Calculated properties

Compound, Symmetry, Case, measured, Functional, n_BSE(589 nm)
RbCdCl3, "P6_3/mmc, no. 194", (10-10) plane strained biaxially by +1.5%, "unstrained RbCdCl3 (Pnma): refractive index = 1.694 (powder, at 589 nm, least principal value, grain immersion in white light)", HSE06+BSE, 1.829
MgTlF3, Pm-3m, -, -, HSE06+BSE, 1.975
BaGaH5, "F-43m, no. 216", -, -, HSE06+BSE, 2.457
zinc-blende MgSe, F-43m, "+3% biaxial strain in the (001) plane, other dimensions held", unstrained MgSe (phase not stated): refractive index = 2.42 (at 589 nm), HSE06+BSE, 2.494
MgAl2O4, Cmcm, -, "MgAl2O4 (spinel, Fd-3m): refractive index = 1.718 (at 589 nm)", HSE06+BSE, 1.784
BeZnSe2, "R3m, no. 160", under uniaxial strain of +3% in the [0001] direction, -, HSE06+BSE, 2.751
AlN, "F-43m, no. 216", (001) plane strained biaxially by -1%, unstrained AlN (P63mc): refractive index = 2.1 (infrared), G0W0+BSE, 2.256
Si2N2O, Cmc21, -, "refractive index = 1.855 (at 589 nm, middle principal value)", G0W0+BSE, 1.851
BaGaAlSe4, P4/nbm, "+1.5% biaxial strain in the (001) plane, other dimensions held", -, HSE06+BSE, 2.581
SrClBr, R-3m, -, -, HSE06+BSE, 1.914
ordered BaS0.5Se0.5, "R-3m, no. 166", -, -, HSE06+BSE, 2.509
Sr3ZnO4, "Cmmm, no. 65", -, -, HSE06+BSE, 2.163
BaCa3O4, Pm-3m, -, -, HSE06+BSE, 2.011
cubic SrF2, -, -, refractive index = 1.459 (at 300 nm), G0W0+BSE, 1.511
Be2PN3, Cmc21, -0.75% uniaxial strain along [001], -, HSE06+BSE, 2.180
chalcopyrite MgSiN2, -, "uniaxially strained by +4.5% along [110], zero transverse strain", -, HSE06+BSE, 2.163
wolframite-type GaTaO4, -, "biaxially strained by +2.4% in the (001) plane, cell otherwise fixed", -, G0W0+BSE, 2.203
BaSrScAsO6, "F-43m, no. 216", -, -, G0W0+BSE, 2.085
spinel CdAl2O4, -, +3% shear deformation between [110] and [001], -, G0W0+BSE, 1.879
10H-SiC, "P3m1, no. 156", (10-10) plane strained biaxially by +1%, "unstrained SiC (wurtzite, P63mc): refractive index = 2.654", HSE06+BSE, 2.655
chalcopyrite LiGaSe2, -, -, -, HSE06+BSE, 2.689
LiLaOS, P4/nmm, -, -, HSE06+BSE, 2.394
Sr3BrCl5, "Amm2, no. 38", -, -, HSE06+BSE, 1.947
Ca4Mg2SSe5, "C2/m, no. 12", -, -, G0W0+BSE, 2.350
Zn2SiO4, "I-42m, no. 121", under uniaxial strain of -0.5% in the [001] direction, unstrained Zn2SiO4 (R-3): refractive index = 1.72, HSE06+BSE, 1.823
Rb2Zn2OSe2, "C2/m, no. 12", -, -, HSE06+BSE, 2.442
Ra2LaSbO6, "R-3, no. 148", under uniaxial strain of +0.75% in the [11-20] direction, -, HSE06+BSE, 2.128
MgZn2S3, "Cmc2_1, no. 36", -, -, HSE06+BSE, 2.420
In2GaF5, "I4mm, no. 107", -, -, G0W0+BSE, 1.900
Mg2AsN3, Cmc21, -, -, HSE06+BSE, 2.193
Ba2H2Br3Cl, "Pm, no. 6", -, -, HSE06+BSE, 1.991
SrLu2O4, "Fd-3m, no. 227", -, -, HSE06+BSE, 1.955